[DFT-PBEsol] FeAlGe in P4/nmm: mean atomic volume = 14.0 Å³/atom
[DFT-PBEsol] AlInTi2 in P4/mmm, +0.8% (100) biaxial strain: mean atomic volume = 17.3 Å³/atom
[DFT (r2SCAN)] Al2Ge2O7 in C2/c: mean atomic volume = 11.5 Å³/atom [observed: volume 11.39 Å³/atom (diffraction)]
[DFT-PBEsol] Cd3SSnTe3 in P3m1, -1.6% (11-20) biaxial strain: mean atomic volume = 32.4 Å³/atom
[DFT-PBEsol] LaPd6Sb in P4/mmm: mean atomic volume = 16.9 Å³/atom
[rev-vdW-DF2] GaSe in Pnnm: mean atomic volume = 23.4 Å³/atom [observed: GaSe (P63/mmc): volume 24.24 Å³/atom (diffraction)]
[DFT (r2SCAN)] CdCs2S2 in Ibam: mean atomic volume = 35.3 Å³/atom
[DFT-PBEsol] Ge5MoRh4 in P4/mmm: mean atomic volume = 14.1 Å³/atom
[r2SCAN+SOC] N6Ta5W3 in C2/m: mean atomic volume = 11.4 Å³/atom
[r2SCAN+SOC] NiTa3W2 in P4/mmm: mean atomic volume = 16.0 Å³/atom
[DFT (r2SCAN)] AsGa5N3P in Imm2: mean atomic volume = 14.9 Å³/atom
[SevenNet-l3i5 (machine-learned potential)] Cl8SrY2 in P4/mmm: mean atomic volume = 27.7 Å³/atom
[BEEF-vdW] Pd3V in Pm-3m: mean atomic volume = 15.1 Å³/atom [observed: Pd3V (I4/mmm): volume 14.34 Å³/atom (diffraction)]
[DFT (r2SCAN)] S2SeSn5Te2 in R-3m, +1.6% (0001) biaxial strain: mean atomic volume = 28.4 Å³/atom
[DFT (r2SCAN)] Cs2F2I4V in I4/mmm: mean atomic volume = 40.7 Å³/atom
[SOGGA] CoLaO3 in Imma, pressure: 3 GPa: mean atomic volume = 10.6 Å³/atom [observed: CoLaO3 (Pm-3m) at ambient pressure: volume 11.15 Å³/atom (diffraction)]
[r2SCAN+rVV10] PbTe2Zn in Amm2: mean atomic volume = 29.7 Å³/atom
[DFT (r2SCAN)] Ge4HfNi6 in P-6m2: mean atomic volume = 13.0 Å³/atom
[vdW-DF3-opt2] GaHg2LiSe4 in I-4: mean atomic volume = 26.2 Å³/atom
[DFT (r2SCAN)] NpP in Fm-3m: mean atomic volume = 23.2 Å³/atom
[MACE-MPA-0 (machine-learned potential)] InPRu2 in Cmcm (remark: doubtful: it relaxed to a cell whose proportions differ from the given one's by over 8%): mean atomic volume = 15.3 Å³/atom
[DFT (r2SCAN)] FeGeTi in P63/mmc: mean atomic volume = 13.2 Å³/atom
[PET-OMat-S (machine-learned potential)] YC2 in C2/m: mean atomic volume = 13.3 Å³/atom [observed: YC2 (I4/mmm): volume 13.95 Å³/atom (diffraction)]
[PET-MAD-S 1.6 (machine-learned potential)] NbS8Ti7 in P-6m2: mean atomic volume = 15.0 Å³/atom
[DFT (r2SCAN)] Co2Al3 in P-3m1: mean atomic volume = 13.3 Å³/atom
[MS0] Ce2O2Cl5 in Cmmm, -2.25% biaxial strain in the (010) plane: mean atomic volume = 26.1 Å³/atom
[DFT-PBEsol] Zr3Ir2PdGaAl2 in Amm2: mean atomic volume = 17.0 Å³/atom
[DFT (LDA)] Se2V in P-3m1, spin-polarized, FM: mean atomic volume = 18.2 Å³/atom
[DFT-PBEsol] Ge2NpRh2 in I4/mmm, +1% (110) biaxial strain: mean atomic volume = 17.3 Å³/atom
[DFT-PBEsol] LaO4Ta in Pbca, -1.2% (001) biaxial strain: mean atomic volume = 13.5 Å³/atom [observed: unstrained LaO4Ta (Pbca): volume 13.66 Å³/atom (diffraction)]
[DFT (r2SCAN)] Br2I2Li2Zn in P1: mean atomic volume = 31.2 Å³/atom
[rev-vdW-DF2] MgO6Pb5 in P4mm, pressure: 3 GPa: mean atomic volume = 17.5 Å³/atom